Calculated properties

Y6MoO12 (R-3) by PBEsol (remark: doubtful) -> electron effective mass 3.39 electron masses
Al3In3N3P2As (P1) by r2SCAN -> density of states within about 0.4 eV of the Fermi level 0.032 states/eV per atom
1T-palladium diselenide (P-3m1), -1.2% axial strain in the [0001] direction by HSE12s -> density of states within about 0.2 eV of the Fermi level 0.297 states/eV per atom, mean Fermi velocity 5.155 10⁵ m/s
MgNdNi2P2 (P-3m1) by PBEsol -> formation energy -0.93 eV per atom
Ca2PbCl6 (P-31m) by r2SCAN+D3(BJ) -> volume 28.7 Å³ per atom
RbVBr3 (P63/mmc), -1.5% axial strain in the [1-100] direction by r2SCAN -> volume 30.8 Å³ per atom; vs experiment: unstrained RbVBr3 (P63/mmc): volume = 29.85 Å³/atom (diffraction)
ReB3 (rhenium triboride) (R-3m), -1.5% isotropic strain within the (0001) plane by PET-MAD-S 1.6 (machine-learned potential) -> energy relative to the unstrained cell 6.291 meV/atom, mean in-plane stress, positive in tension -8.045 GPa
CsH3Cd2S2O10 (C2/m) by PBEsol -> hole mass (harmonic mean over directions) 2.321 m_e, shear modulus (Hill average) 19.49 GPa, Young's modulus (Hill average) 49.54 GPa, Poisson's ratio (Hill average) 0.271, longitudinal speed of sound in a polycrystal 3.823 km/s
CuH (copper(I) hydride) (Fm-3m) by r2SCAN -> volume 7.2 Å³ per atom; vs experiment: CuH (P63mc): volume = 8.36 Å³/atom (diffraction)
cyclododecasulfur (sulphur), +3% isotropic strain within the (001) plane by rev-vdW-DF2 -> hole mass (harmonic mean over directions) 1.402 m_e, energy relative to the unstrained cell 2.832 meV/atom, mean in-plane stress, positive in tension 0.611 GPa
A15 Nb3Si, -2.25% isotropic strain within the (001) plane by PBEsol (remark: doubtful) -> energy relative to the unstrained cell 20.24 meV/atom
AgCd2AlSe4 (I-42m) by PET-MAD-S 1.6+D3(BJ) (machine-learned potential) -> elastic constant C44 22.75 GPa, Poisson's ratio (Hill average) 0.365, longitudinal speed of sound in a polycrystal 3.752 km/s, transverse speed of sound in a polycrystal 1.731 km/s, elastic Debye temperature 195.6 K
Ge2Si2C (Imm2), under 4 GPa by OFR2 -> density of states within about 0.2 eV of the Fermi level 0.084 states/eV per atom
KIrS2 (P-3m1) by HISS (remark: without LO-TO splitting) -> highest zone-center phonon 358 cm⁻¹
PtCo4Ni3 (Pmm2), -1% biaxial strain in the (010) plane by r2SCAN -> magnetic moment 1.24 μB per atom
C4H3N3 (Pc), +3% axial strain in the [001] direction by LDA -> volume 9.8 Å³ per atom; vs experiment: unstrained C4H3N3 (Pc): volume = 10.74 Å³/atom (158 K, diffraction)